formula	symmetry	system	theory	remark	result	experiment
MgGeO3	C2/m, monoclinic	+1.5% axial strain in the [100] direction	PBE	-	longest distance from Ge to its first shell of neighbours 1.841 Å; mean transverse strain -0.281 %	-
HfZrN2	P-6m2	-	r2SCAN	-	volume 11.8 Å³/atom	-
ZrZn	Pm-3m	-	PET-OMat-S (machine-learned potential)	-	volume 18.6 Å³/atom	volume = 18.56 Å³/atom (diffraction)
Na2HCl	R-3m	-	PET-MAD-S 1.6 (machine-learned potential)	without LO-TO splitting	highest zone-center phonon frequency 656 cm-1	-
rhombohedral AlBiO3	R3c, rhombohedral	-	HSE06	-	calculated band gap 3.96 eV	-
CsCl-type AuLi	-	sheared by +3% between the [001] and [110] axes	CHGNet 0.3.0 (machine-learned potential)	-	energy relative to the unstrained cell 0.813 meV/atom; shear stress 0.539 GPa	-
NiRu2CoSi4	Pm, monoclinic	-	PBE	-	net magnetic moment 0.04 μB/atom	-
NiFe	Pm-3m, cubic	-	SCAN	-	net magnetic moment 1.91 μB/atom	Fe0.5Ni0.5 (alloy, Fm-3m): saturation moment per atom = 1.56 μB (single crystal, 300 K, disordered, volume magnetization)
NbLaO4	P-4m2, tetragonal	lattice parameters set to YNbO4 values	PBE	-	mean electron effective mass 0.81 m_e	-
HgCd2Te3	C222, orthorhombic	-	r²SCAN+rVV10	-	calculated band gap 0.43 eV	-
Ge3SnTe4	P4/mmm	-	r2SCAN	-	formation energy -0.04 eV/atom	-
TiSn2SiO8	P3m1	at 1 GPa	PBEsol	-	lattice constant a 5.854 Å; lattice constant c 9.736 Å; density 2.537 g/cm³; mean distance to the nearest neighbour 1.732 Å; shortest distance from Ti to its first shell of neighbours 1.769 Å; longest distance from Ti to its first shell of neighbours 1.799 Å	-
MnSe	P63/mmc, hexagonal	under 16 GPa	PBEsol	not the ground state	lowest optical phonon at the zone centre (negative if imaginary) 199.9 cm⁻¹	-
HfZr2V2N5	R-3m	+4.5% biaxial strain in the (11-20) plane	PBEsol	-	density of states within about 0.2 eV of the Fermi level 0.550 states/eV per atom; energy relative to the unstrained cell 63.63 meV/atom; mean in-plane stress, positive in tension 20.90 GPa	-
Sn4Cu3Au	Pmma, orthorhombic	-	PET-MAD-S 1.6 (machine-learned potential)	-	volume 19.9 Å³/atom	-
InMn2Sb	P-6m2, hexagonal	-	rSCAN	-	calculated band gap 0.00 eV	-
CoRu3	Imm2, orthorhombic	-	PBEsol	-	volume 12.6 Å³/atom	-
LaYAl2O6	R32	+1.2% biaxial strain in the (0001) plane	PBEsol	-	energy relative to the unstrained cell 4.035 meV/atom; mean in-plane stress, positive in tension 5.379 GPa	-
Cd2AsI	-	nanosheet	HSE06	doubtful	electron affinity 3.81 eV	-
PtRu	P-6m2, hexagonal	-1.5% equibiaxial strain in (11-20)	r2SCAN	-	lattice constant a 2.736 Å; lattice constant c 4.339 Å; density 17.20 g/cm³; mean distance to the nearest neighbour 2.689 Å; shortest distance from Pt to its first shell of neighbours 2.689 Å; longest distance from Pt to its first shell of neighbours 2.804 Å	-
Ca2AuSbS4	Pmmm	at 1.5 GPa	PBEsol	-	density of states within about 0.2 eV of the Fermi level 0.117 states/eV per atom	-
VZrHf2O8	Pmm2, orthorhombic	-	revTPSS	-	net magnetic moment 0.08 μB/atom	-
ScFeLa2O6	P4/mmm, tetragonal	-	HSEsol	-	calculated band gap 0.00 eV	-
Pb4S2SeTe	P3m1, trigonal	-	LDA	-	hole mass (harmonic mean over directions) 0.420 m_e	-
BPS4	I222, orthorhombic	+2.4% equibiaxial strain in (001)	PBEsol+D3	without LO-TO splitting	highest zone-center phonon frequency 725 cm-1	-
ZnPbS2	R-3m, rhombohedral	under biaxial strain of -4.5% in the (0001) plane, other dimensions fixed	rev-vdW-DF2	-	hole mass (harmonic mean over directions) 0.276 m_e; energy relative to the unstrained cell 35.88 meV/atom; mean in-plane stress, positive in tension -5.374 GPa	-
Co6MoNb	P-6m2, hexagonal	-0.75% axial strain in the [0001] direction	LDA (VWN)	doubtful	net magnetic moment 0.00 μB/atom	-
HfZr2O6	P-3m1, trigonal	-	SevenNet-l3i5+D3(BJ) (machine-learned potential)	-	formation energy -3.42 eV/atom	-
In2HgS4	I-4, tetragonal	-	r2SCAN	-	calculated band gap 1.55 eV	In2HgS4 (spinel, Fd-3m): band gap = 2.0 eV (300 K, direct, optical)
NbBiSr2O6	P4/mmm, tetragonal	-	PBE	-	lattice constant a 4.278 Å; lattice constant c 8.514 Å; density 6.107 g/cm³; mean distance to the nearest neighbour 2.246 Å	-
ordered Mg0.375Zn0.625O	P3m1, trigonal	P3m1-type order, 25% pairs of dissimilar atoms	PBE+D3(BJ)	doubtful: it includes the strain energy of another functional's geometry	energy relative to the P3m1 order with 12% unlike pairs -1.136 meV/atom	-
PdCoFe	P3m1, trigonal	-	SevenNet-0 (machine-learned potential)	doubtful: it relaxed to a cell whose proportions differ from the given one's by over 8%	volume 12.7 Å³/atom	-